First-principles data

| Crystal | Symmetry | Case | Method | Remark | Result | measured |
|---|---|---|---|---|---|---|
| AsCdSbSn | I212121, no. 24 | - | PET-OMAD-S (machine-learned potential) | without LO-TO splitting | highest optical phonon frequency at Γ 204 1/cm | - |
| V4LiCuC2 | P-6m2 | - | PET-MAD-S 1.6 (machine-learned potential) | without LO-TO splitting | highest optical phonon frequency at Γ 724 1/cm | - |
| Ga4S4SeTe | Imm2, no. 44 | - | PET-OMAD-S+D3(BJ) (machine-learned potential) | - | volume 23.3 Å3/atom | - |
| CoMoNb2 | P4/mmm, no. 123 | +2.4% uniaxial strain parallel to [001] | GGA-PBEsol | without LO-TO splitting | highest optical phonon frequency at Γ 237 1/cm | - |
| OsPdAs | F-43m | - | optB86b-vdW | - | average DOS within approximately ±0.2 eV of the Fermi level 0.434 states/eV per atom; average Fermi velocity 7.184 10⁵ m/s | - |
| SSeTe2Zn4 | Cm, no. 8 | -3% uniaxial strain parallel to [010] | HSE | - | volume 24.8 Å3/atom | - |
| Al4MgSr | P6/mmm, no. 191 | - | GGA-PBEsol | - | out-of-plane (c-axis) ρλ product 16.78 10⁻¹⁶ Ω m² | - |
| YCu | P63/mmc | on the lattice of YPt | MACE-MPA-0 (machine-learned potential) | without LO-TO splitting | highest optical phonon frequency at Γ 119 1/cm | - |
| chalcopyrite ZnGeAs2 | I-42d | at 2 GPa | GGA-PBEsol | without LO-TO splitting | highest optical phonon frequency at Γ 277 1/cm | ZnGeAs2 (I-42d) at ambient pressure: highest zone-centre phonon = 276 cm⁻¹ (room-temperature micro-Raman) |
| rock-salt InP | - | -1.5% uniaxial strain parallel to [111] | r²SCAN | - | average DOS within approximately ±0.2 eV of the Fermi level 0.497 states/eV per atom; average Fermi velocity 7.029 10⁵ m/s; E_strain 1.558 meV atom⁻¹; uniaxial stress (+ tensile, − compressive) -1.529 GPa | - |
| LaAg2Ga2 | I4/mmm | - | rev-vdW-DF2 | - | average DOS within approximately ±0.2 eV of the Fermi level 0.531 states/eV per atom | - |
| GeSi4Sn3 | P-43m, no. 215 | - | SCAN | - | computed VBM–CBM gap 0.19 eV | - |